According to HSE06 hybrid DFT, orthorhombic SrAs (Immm, orthorhombic) has a calculated band gap Eg of 0.41 eV. According to HSE06 hybrid DFT, orthorhombic LiZn2AlS4 (Pmn21, orthorhombic) has a calculated band gap Eg of 4.13 eV. According to HSE06 hybrid DFT, TiSn2 (Fddd) has a calculated band gap Eg of 0.00 eV. According to r2SCAN meta-GGA, hexagonal Al3TaN4 (P63/mmc, hexagonal) has a calculated band gap Eg of 2.16 eV. At the HSEsol level, triclinic Ag7NiAl8Te15I (P1, triclinic) shows a calculated band gap Eg of 1.20 eV. According to HSE06 hybrid DFT, Ag3Zn2TaO6 (C2/m) has a calculated band gap Eg of 2.61 eV. At the HSE06 hybrid DFT level, monoclinic CsSi3BP4 (P21/m, monoclinic) shows a calculated band gap Eg of 0.35 eV. In the lab, Ag2GeS3 (Cmc21) shows a band gap of 1.98 eV (optical absorption edge). According to HSE06 hybrid DFT, Ag2GeS3 (Cmc21) has a calculated band gap Eg of 1.70 eV. According to HSE06 hybrid DFT, cubic Ca2AuSb (Fm-3m, cubic) has a calculated band gap Eg of 0.35 eV. At the HSE06 hybrid DFT level, Ra2ZnTeO6 (Fm-3m) shows a calculated band gap Eg of 2.38 eV. According to r2SCAN meta-GGA, rhombohedral Li2CrO4 (R-3, rhombohedral) has a calculated band gap Eg of 3.22 eV. In the lab, HfS2 (phase not stated) shows a band gap of 1.96 eV (single crystal, 298 K, indirect, E perpendicular to c, optical transmission). At the r2SCAN+rVV10 level, orthorhombic HfS2 (Pnma, orthorhombic) shows a calculated band gap Eg of 1.35 eV. At the GGA-PBEsol level, Ta7Rh23Pt10 (P-6m2) shows a calculated band gap Eg of 0.00 eV. At the DD-RSH-CAM with spin-orbit coupling level, Sr3Cd2As2Se2 (R-3m) shows a calculated band gap Eg of 1.83 eV. Measurements on PbO2 (β, P42/mnm) find an optical gap of 1.7 eV. According to HSE06 hybrid DFT, PbO2 (P63mc) has a calculated band gap Eg of 1.15 eV. According to GGA-PBEsol, orthorhombic CaGeO3 perovskite has a calculated band gap Eg of 2.35 eV.